DFT results

PBE run on Sr3CrN3 (P63/m), at 2.5 GPa finished: lattice constant a = 7.679 Å, lattice constant c = 5.216 Å, density = 4.450 g/cm³, mean distance to the nearest neighbour = 2.124 Å, shortest distance from Sr to its first shell of neighbours = 2.658 Å, longest distance from Sr to its first shell of neighbours = 3.148 Å [experiment: Sr3CrN3 (P63/m) at ambient pressure: a = 7.724, c = 5.249 Å (single crystal, single-crystal X-ray diffraction)]